Computed values

## ordered PbZnS1.5Te0.5 (space group P3m1)
GW (G0W0@HSE06) results
theoretical E_gap: 1.20 eV

## RhAsTe (space group P213), on the lattice of RhAsSe
HSE results
theoretical E_gap: 1.04 eV

## scandium bismuth oxide (Sc2BiO2) (space group I4/mmm), on the lattice of Y2BiO2
AM05+U results
theoretical E_gap: 0.00 eV

## silicon(IV) selenide (SiSe2) (space group I-42d), +3.6% biaxial strain in the (001) plane, other dimensions held
PBEsol+D3(BJ) results
theoretical E_gap: 2.53 eV
experiment: unstrained SiSe2 (phase not stated): band gap 2.4 eV

## ordered W0.5Mo0.5Ni (space group Pm)
AM05 results
theoretical E_gap: 0.00 eV

## tantalum palladium germanide (TaPdGe2) (space group P4/nmm)
GGA-PBEsol results
theoretical E_gap: 0.00 eV

## NbRh4Al5 (space group P4/mmm), on the lattice of NbNi4Al5
BEEF-vdW results
theoretical E_gap: 0.00 eV

## tantalum tungsten molybdenum arsenide (TaW2MoAs4) (space group Pmm2), on the lattice of TaW2MoP4
r²SCAN results
theoretical E_gap: 0.00 eV

## yttrium scandium indium nitride (YScIn2N4) (space group C2/m), +1.2% biaxial strain in the (001) plane
HSE results
theoretical E_gap: 2.77 eV

## Sr2Sc3InO8 (space group Cm), +2.25% biaxial strain in the (100) plane, other dimensions held
r²SCAN results
theoretical E_gap: 3.58 eV

## Lu4N2O3 (space group C2/m)
HSE results
theoretical E_gap: 3.12 eV

## hafnium indium nitride (HfIn3N4) (space group Pm-3m), -0.8% biaxial strain in the (110) plane
HSE results
theoretical E_gap: 0.00 eV

## ordered ZnS0.25Se0.75 (space group Cm)
revM11 results
theoretical E_gap: 7.28 eV

## rubidium lead cadmium selenide (Rb2PbCd2Se4) (space group C2/m), +1% uniaxial strain along [010]
HSE results
theoretical E_gap: 2.04 eV

## AcLaTl2Se2S2 (space group P2/m), +1.5% shear strain between [010] and [100]
r²SCAN results
theoretical E_gap: 2.26 eV

## Au2ZnSnS3Se (space group P1)
HLE17 results
theoretical E_gap: 1.43 eV

## beryllium manganese telluride (BeMn3Te4) (space group Cm)
HSEsol results
theoretical E_gap: 2.64 eV

## potassium bismuth fluoride (K3BiF6) (space group R3)
HISS results
theoretical E_gap: 6.91 eV

## MnAsS4 (space group C2/m)
DFT-LDA results
theoretical E_gap: 0.00 eV

## Al3B2NP4 (space group R3m)
r²SCAN results
theoretical E_gap: 0.42 eV

## CrFe2Pd2 (space group I4/mmm), at 1.5 GPa
r²SCAN results
remark: doubtful
theoretical E_gap: 0.00 eV

## ordered InAs0.25Sb0.75 (space group Pmm2)
DFT-LDA results
theoretical E_gap: 0.00 eV

## hafnium chromium nitride (Hf2CrN) (space group Immm), on the lattice of Hf2TiN
PBEsol+SOC results
theoretical E_gap: 0.00 eV

## Mo2GaC MAX phase, -1% uniaxial strain along [1-100]
HSE results
theoretical E_gap: 0.00 eV
experiment: unstrained Mo2GaC (P63/mmc): band gap 0 eV (a metal, no gap)